Computed values

Formula & Symmetry & Case & Method & Remark & Result & expt. \\
\hline
ordered Ga0.6Al1.4Se3 & Cc, monoclinic & - & r2SCAN with the gap of HSE06, with independent particles & - & film's extinction coefficient k at 193 nm 2.02; film's refractive index n at 193 nm 2.75 & - \\
MgZnO2 & P-4m2 & - & DD-r2SCANH with spin-orbit coupling & - & excess of the least direct gap over the band gap by DD-r2SCANH 0.00 eV & - \\
LiMgP7 & P213, cubic & - & r2SCAN+rVV10 & - & change of the mean refractive index with pressure 60.90 10⁻³ per GPa; largest stress-optic coefficient 38.78 per TPa; largest acousto-optic figure of merit for longitudinal sound 118.12 10⁻¹⁵ s³/kg; largest Brillouin figure n⁷p²/ρv 4401 10⁻⁹ m² s/kg & - \\
Bi2Se2Cl7 & P4/n, tetragonal & - & a symmetry test for polarity (on r2SCAN+D4's structure) & - & ideal switching field 0 MV/cm & - \\
VS (vanadium monosulfide) & Pmmn, orthorhombic & temperature: 300, grain: 20 & r²SCAN & without scattering by spins & lattice thermal conductivity in its best direction at 300 K by the Boltzmann equation in r2SCAN 23.71 W/(m K); mean lattice thermal conductivity with one isotope of each element at 300 K by the Boltzmann equation in r2SCAN 19.57 W/(m K); lattice thermal conductivity along a at 300 K by the Boltzmann equation in r2SCAN 23.71 W/(m K); lattice thermal conductivity along b at 300 K by the Boltzmann equation in r2SCAN 18.43 W/(m K); lattice thermal conductivity along c at 300 K by the Boltzmann equation in r2SCAN 16.39 W/(m K) & - \\
Nb5MoGeSb & Pmm2, orthorhombic & - & r²SCAN & - & magnetic moment 0.0 μB/atom & - \\
Bi2Ti2O7 (bismuth pyrotitanate) & P21, monoclinic & (001) surface plane & r²SCAN & - & surface energy 0.5 J/m2 & - \\
BiAsO2S & P21/c, monoclinic & - & r2SCAN+D4 & - & calculated band gap 2.5 eV & - \\
Rb16PdGe7Cl46 & I4/mmm, tetragonal & - & HSE06 & - & calculated band gap with spin-orbit coupling 2.64 eV & - \\
BaPb3Fe2Nb2O12 & Pmn21, orthorhombic & - & r2SCAN+U & - & formation energy -2.3 eV/atom & - \\
V3WN4 & P-6m2, hexagonal & - & r²SCAN & - & resistivity at 300 K of a square wire 8 nm wide in r2SCAN 15.0 μΩ cm & - \\
Mg2CuAgSb2 & I-4c2, tetragonal & temperature: 300 & r2SCAN+rVV10 & - & lattice thermal conductivity in its best direction at 300 K by the Boltzmann equation in r2SCAN 0.94 W/(m K); mean lattice thermal conductivity with one isotope of each element at 300 K by the Boltzmann equation in r2SCAN 0.93 W/(m K); share of the heat-carrying phonons' scattering that is by four-phonon collisions at 300 K by the Boltzmann equation in r2SCAN 11.9 %; free path beyond which half of the heat is carried at 300 K by the Boltzmann equation in r2SCAN 20.6 nm; lattice thermal conductivity along a at 300 K by the Boltzmann equation in r2SCAN 0.94 W/(m K); lattice thermal conductivity along b at 300 K by the Boltzmann equation in r2SCAN 0.94 W/(m K) & - \\
CoFe2TeSe2 (001) surface & Pmmn, orthorhombic & - & r²SCAN & - & surface energy 0.0 J/m2 & - \\
MgGaON & Pca21, orthorhombic & - & HSE06 & - & formation energy -1.6 eV/atom & - \\
WMoTe2Se2 & P-6m2 & (11-28) surface & r2SCAN+rVV10 & perhaps lowered by a distortion & surface energy 0.9 J/m2 & - \\
LaThGe2MoN7 & Cmm2, orthorhombic & - & HSE06 & - & volume 14 Å³/atom & - \\
Zn9Ga4Te11 & Pmm2, orthorhombic & - & r2SCAN+rVV10 with independent particles and HSE06's gap, at long wavelengths & - & long-wave birefringence by independent particles 0.036; long-wave refractive index by independent particles 2.98 & - \\
MnOs2Al3Ge2 & P4/mmm, tetragonal & - & r²SCAN & - & volume 14 Å³/atom & - \\
inverse spinel magnesium orthostannate & Imma, orthorhombic & - & a fit to the RPA's screening (on r2SCAN's bands) & - & inverse range of the screening 1.40 Å⁻¹ & - \\
GaGeCN & R3m, rhombohedral & - & r²SCAN & - & magnetic moment 0.0 μB/atom & - \\
BaPd2O3 & Cmmm, orthorhombic & - & HSE06 & - & calculated band gap 1.1 eV & - \\
InBi (indium bismuthide) & Fm-3m, cubic & - & r²SCAN & - & density 8.77 g/cm³; cohesive energy 2.32 eV/atom; states at Fermi level 0.629 per eV per atom & - \\
CaLu3CO3 & Pm-3m, cubic & - & r²SCAN & - & magnetic moment 0.0 μB/atom & - \\
SrGa2As2O & R3m, rhombohedral & - & r2SCANh & without LO-TO splitting & highest zone-center phonon 601 cm-1 & - \\
NaNbO2 & P-6m2, hexagonal & - & r²SCAN & - & volume 11 Å³/atom & NaNbO2 (P63/mmc): volume 11.01 Å³/atom (diffraction) \\
Sc2ZrC4 & P4/mmm, tetragonal & spin-orbit: if heavy & isotropic Eliashberg theory in r2SCAN & - & superconducting temperature by isotropic Eliashberg theory in r2SCAN, with any correction for spin-orbit coupling 0.8 K & - \\
MgNb2Be2Ge2 & Immm, orthorhombic & - & PBEsol & - & density 5.99 g/cm³; energy above competing phases 191 meV/atom; states at Fermi level 0.40 per eV per atom & - \\
TaFe2Ru9Ga2Al4 (111) surface & P-1, triclinic & - & r²SCAN & - & surface energy 2.7 J/m2 & - \\
MnO2 (manganese dioxide) & Pa-3, cubic & - & r2SCAN+U & - & formation energy -1.7 eV/atom & MnO2 (phase not stated): formation enthalpy -520.1 kJ/mol (298 K) \\
Ca2LuO2N & I4/mmm & (001) surface & r²SCAN & - & surface energy 0.7 J/m2 & - \\
LaSiSb & Cmcm, orthorhombic & - & r²SCAN & - & density 5.95 g/cm³; energy above competing phases 194 meV/atom; cohesive energy 4.54 eV/atom; states at Fermi level 0.31 per eV per atom & - \\
Hf3B2C2 & R-3m & - & r²SCAN & - & density 12.08 g/cm³; energy above competing phases 36 meV/atom; cohesive energy 7.75 eV/atom; states at Fermi level 0.15 per eV per atom & - \\